DFT results

- InSbSe2 in R-3m: r²SCAN+rVV10 magnetic moment 0.00 μ_B/atom
- CdZn3Se4 in P-43m, cubic: r²SCAN+rVV10 magnetic moment 0.00 μ_B/atom
- KLi2As in Pmmn, orthorhombic: r2SCAN magnetic moment 0.00 μ_B/atom
- Sc3Ni2Al3 in P-62m, hexagonal: r2SCAN magnetic moment 0.00 μ_B/atom
- MgScO(BO3) in Pmc21: r2SCAN magnetic moment 0.00 μ_B/atom
- tetragonal TlInSe2 in I4/mcm, tetragonal: r²SCAN+rVV10 magnetic moment 0.00 μ_B/atom
- Cu2Cd3P10 in R3m, rhombohedral: r2SCAN magnetic moment 0.00 μ_B/atom
- Ca5B4SeO14 in P4/mnc, tetragonal: r2SCAN magnetic moment 0.00 μ_B/atom
- NaLuTi2O6 in Pmn21, orthorhombic: r2SCAN magnetic moment 0.00 μ_B/atom
- HgCd2Te3 in Cc, monoclinic: r2SCAN magnetic moment 0.00 μ_B/atom
- melilite-type Ca2BeSi2O7: r2SCAN magnetic moment 0.00 μ_B/atom
- DyMn6Sn6 in P6/mmm, hexagonal: r2SCAN (remark: 4f moments left out; the magnetic order is undecided) magnetic moment 0.00 μ_B/atom [experiment: saturation moment per atom = 0.2385 μB (4.2 K, high-field free-powder magnetisation)]
- MnNi7 in Fm-3m, cubic: r2SCAN magnetic moment 1.07 μ_B/atom
- Li3Pd4Bi in Pmma, orthorhombic: r2SCAN magnetic moment 0.00 μ_B/atom
- Ca2NdFeO6 in Pc, monoclinic: r2SCAN (remark: 4f moments left out) magnetic moment 0.00 μ_B/atom
- Cu2Sb-type MnAlGe in P4/nmm: r2SCAN magnetic moment 0.79 μ_B/atom [experiment: saturation moment per atom = 0.567 μB (Cu2Sb type)]